Calculated properties

We ran DFT-HSE06 on C1 Ge3 Si2 Sn2 (space group Amm2) (external pressure of 2 GPa) and found that its lowest ω_opt(Γ) (< 0 if imaginary) is 46.38 1/cm.

When MnN (space group P-62m) is calculated with DFT (LDA) (remark: doubtful), the ΔEf is -0.39 eV per atom.

We ran PET-OMat-S (machine-learned potential) on Ag1 Ni1 Sc1 Sn1 (space group F-43m) (remark: without LO-TO splitting) and found that its top zone-centre optical mode is 207 1/cm.

When Ba1 Cd1 Ge1 (space group P63/mmc) is calculated with DFT (LDA), the density of states within about 0.2 eV of the Fermi energy is 0.229 states/eV per atom.

When C2 Ta1 W1 (space group Pmm2) is calculated with DFT-r2SCAN, the computed band-gap energy is 0.00 eV.

When tau-MnAl (-0.8% equibiaxial strain in (110)) is calculated with DFT-PBEsol, the magnetization M is 1.13 μB/atom.

Measurements on CdCO3 (R-3c) find a bulk modulus of 97 GPa (calcite structure, powder, 300 K, high-pressure energy-dispersive XRD). When otavite (CdCO3) (space group R-3c) is calculated with PET-OMAD-S (machine-learned potential), the bulk modulus K is 100 GPa.

We ran r²SCAN+D3(BJ) on ScAsS3Se (space group P1) and found that its computed band-gap energy is 1.19 eV.

When Ga5AlP4As2 (space group P3m1) is calculated with DFT-HSE06 (remark: without LO-TO splitting), the top zone-centre optical mode is 479 1/cm.

When Cu2 In4 P1 Sb1 Te4 (space group C222) is calculated with rev-vdW-DF2, the volume is 30.6 Å³ per atom.

We ran DFT-r2SCAN on Mo2 Nb1 Si8 W1 (space group P4/mmm) and found that its room-temperature resistivity is 22.8 uOhm cm.

We ran DFT-PBEsol on MgCdGa4O8 (space group F-43m) and found that its lowest ω_opt(Γ) (< 0 if imaginary) is 130.2 1/cm, its ⟨ε∞⟩ is 4.144, its mean κ_lat (T = 300 K) is 10.84 W/(m·K), its average lattice thermal conductivity of the isotopically pure crystal at 300 K is 10.97 W/(m·K), its polarization-averaged long-wavelength refractive index is 2.036 and its birefringence Δn (ne − no) is 0.000.

We ran DFT-PBEsol on S1 Se3 Tl2 Y2 (space group P3m1) and found that its bulk modulus K is 46 GPa.

When S3 Se2 Te1 Zn6 (space group P3m1) (+0.75% equibiaxial strain in (0001)) is calculated with DFT (LDA), the energy difference ΔE with respect to the unstrained lattice is 1.064 meV atom⁻¹ and the avg. in-plane stress (+ = tension) is 1.065 GPa.

We ran DFT-r2SCAN on TiCo2Al2 (space group I4/mmm) and found that its volume is 13.4 Å³ per atom.

When Al4 Ga1 P5 (space group Imm2) is calculated with GFN1-xTB (tight binding), the θD from elastic constants is 454.2 K.